DFT results

| compound | symmetry | system | theory | remark | result | expt. |
|---|---|---|---|---|---|---|
| zircon-type ZrSiO<sub>4</sub> | - | - | DFT-HSE06 | - | formation energy -3.34 eV/atom | formation enthalpy = -2024 kJ/mol (298 K, NIST-JANAF thermochemical tables) |
| Sc4SnBiN2 | P-6m2 | neutral Sc-on-Bi antisite, 32-atom cell, from the pure elements | DFT-r2SCAN | - | E<sub>form</sub> 0.71 eV | - |
| TiO<sub>2</sub> (001) | Pnma | 9.0 Å thin film | HSEsol | - | CBM depth below vacuum 3.63 eV | TiO2 (rutile, P42/mnm): electron affinity = 4 eV (single crystal, derived from Au barrier height, assuming effective mass 9 m0, Au Schottky barrier) |
| tetragonal UCs2I4Br2 | I4/mmm | - | PET-OMat-S (machine-learned potential) | - | highest Gamma-point phonon wavenumber of the calculated cell 188.8 1/cm | - |
| ordered Sn<sub>0.5</sub>Ge<sub>6.5</sub>C | Cm | - | DFT (LDA) | - | electronic density of states near the Fermi level (within about 0.4 eV) 0.130 states/eV per atom | - |
| Cd<sub>3</sub>Zn<sub>5</sub>Se<sub>4</sub>Te<sub>4</sub> | R3m | As<sub>Se</sub> (site 4 of 4), sublattice concentration 1/12 | DFT-r2SCAN | - | a-axis lattice constant 4.257 Å; lattice parameter c 85.12 Å; avg. dopant–NN distance (4 neighbors) 2.545 Å; atomic volume change ΔΩ/Ω<sub>0</sub> -0.296 % | - |
| Y<sub>2</sub>PtNiC | P4/mmm | V<sub>Pt</sub>[0], supercell size: 30 atoms | DFT (LDA) | - | electronic density of states near the Fermi level (within about 0.4 eV) 0.536 states/eV per atom | - |
| ordered TiSi<sub>1.25</sub>Ge<sub>0.75</sub> | Cm | - | DFT (LDA) | doubtful: it includes the strain energy of another functional's geometry | formation energy -0.56 eV/atom | - |